MgAgAs-type TiPtGe, +0.75% uniaxial strain along [110] by r²SCAN => mh* (harmonic average over directions) 0.624 m_0, E_strain 0.576 meV per atom, stress along the uniaxial loading direction (positive for tension) 1.410 GPa
WSb4 (C2/c) by rev-vdW-DF2 (remark: doubtful: it includes the strain energy of another functional's geometry) => formation energy from the elements 0.43 eV per atom
ordered Zr0.5Ti0.5O2 (P-421m), +2% uniaxial strain along [001], other dimensions held by evGW0@r2SCAN => calculated energy band gap 4.23 eV; vs expt.: unstrained Zr0.5Ti0.5O2 (alloy, Pbcn): band gap 3.65 eV (diffuse reflectance at room temperature)
TaMoCo3Al3 (Pmm2) by LDA => calculated energy band gap 0.00 eV
RuW3Ni2Cu2Al8 (Fmmm) by PBEsol => Debye temperature from elastic constants 380.9 K
ordered GaTe0.5Se0.5 (P-3m1), at 8 GPa by HSE06+D3 => calculated energy band gap 0.74 eV; vs expt.: GaTe0.5Se0.5 (alloy, monoclinic, C2/m): band gap 1.8 eV (nanostructure, photoluminescence)
Eu2PBr (R-3m), +2% uniaxial strain along [11-20] by PBEsol (remark: doubtful: the average over energy may be far from the value at the Fermi level itself, and can even change the other way) => near-Fermi-level density of states (DOS, window half-width ≈ 0.2 eV) 2.629 states/eV per atom
RuNi3 (Pm-3m) by PET-OMat-S (machine-learned potential) => cell volume per atom 11.7 A^3/atom
CoPdAu2In (P3m1), +1% uniaxial strain along [0001] by r²SCAN => cell volume per atom 18.3 A^3/atom
Nb2Co3Al (Cmmm) by MACE-MPA-0 (machine-learned potential) => lowest optical phonon frequency at Γ (imaginary shown as negative) 59.31 cm-1
CsOsF6 (cesium hexafluoroosmate(V)) (R-3m) by r2SCAN+SOC => largest local spin magnetic moment μ_spin 2.223 μB, largest magnitude of the atomic orbital moment μL 0.102 μB
antiperovskite Sc3InN, at 1.5 GPa by WC => near-Fermi-level density of states (DOS, window half-width ≈ 0.2 eV) 0.457 states/eV per atom
ordered WS1.5Se0.5 (R3m), R3m order with 15% unlike pairs by PET-OMAD-S+D3(BJ) (machine-learned potential) => formation energy from the elements -0.91 eV per atom
InGaZnO4 (IGZO) (R3m) by HSE06 => calculated energy band gap 3.01 eV; vs expt.: InGaZnO4 (R-3m): band gap 3.27 eV (powder, optical gap)
AgTaI6 (C2/m), on the lattice of NaTaI6 by r2SCAN+D3(BJ) => calculated energy band gap 0.44 eV
AuSnAs (C2) by HSE06 => calculated energy band gap 0.25 eV
Ba2C3 (Pnnm) by revTPSS => formation energy from the elements -0.16 eV per atom
CsAsH4 (C2) by PBEsol (remark: without LO-TO splitting) => ω_max(Γ) 2054 cm-1
NiAs-type aluminum arsenide (P63/mmc), +2% uniaxial strain along [0001] by TPSS => near-Fermi-level density of states (DOS, window half-width ≈ 0.2 eV) 0.235 states/eV per atom, mean Fermi speed 5.864 10⁵ m/s, stress along the uniaxial loading direction (positive for tension) 2.366 GPa
CuF3 (copper(III) fluoride) (C2/m), +4.5% shear strain between [010] and [001] by rSCAN => calculated energy band gap 1.55 eV
Li2SiWO6 (R3) by MS2 => mh* (harmonic average over directions) 2.349 m_0
orthorhombic tungsten trioxide (Pbcn), +2.4% uniaxial strain along [001] by PBEsol0 => calculated energy band gap 3.56 eV; vs expt.: unstrained WO3 (P21/c): band gap 2.76 eV
HfCu4Zn (F-43m), -1.5% uniaxial strain along [110] by LDA => near-Fermi-level density of states (DOS, window half-width ≈ 0.2 eV) 0.196 states/eV per atom
ordered In0.5Al0.5Te (Cm) by PBEsol => formation energy from the elements -0.31 eV per atom
ScMn2P2 (I4/mmm) by SevenNet-l3i5 (machine-learned potential) (remark: doubtful: it relaxed to a cell whose proportions differ from the given one's by over 8%) => lowest optical phonon frequency at Γ (imaginary shown as negative) 146.1 cm-1
Y3NbO7 (Pnma) by PBEsol => formation energy from the elements -3.42 eV per atom
TiMnO4 (P21/c) by HSE06 => calculated direct gap Eg,dir 2.159 eV, largest local spin magnetic moment μ_spin 2.893 μB
URuSn5 (P4/mmm) by PBEsol => elastic modulus C13 64.34 GPa, elastic modulus C33 161.8 GPa, elastic modulus C44 40.87 GPa, largest local spin magnetic moment μ_spin 2.135 μB, Poisson's ratio from the Hill-averaged bulk and shear moduli 0.293, polycrystalline longitudinal sound velocity 3.977 km s⁻¹
NaAg3HfTe4 (P-43m) by MACE-MPA-0 (machine-learned potential) => incompressibility 26 GPa
InAlPSb (P3m1) by HSE06 => calculated direct gap Eg,dir 0.592 eV
TiVGe2 (Pmm2), -1.5% biaxial strain in the (100) plane by PBEsol => near-Fermi-level density of states (DOS, window half-width ≈ 0.2 eV) 0.667 states/eV per atom, mean Fermi speed 3.743 10⁵ m/s, E_strain 4.797 meV per atom, mean in-plane normal stress in the tension-positive convention -2.828 GPa
C5H14ClN3 (P21/c), at 4 GPa by vdW-DF3-opt2 => cell volume per atom 7.1 A^3/atom; vs expt.: C5H14ClN3 (P21/c) at ambient pressure: volume 8.91 Å³/atom (120 K, diffraction)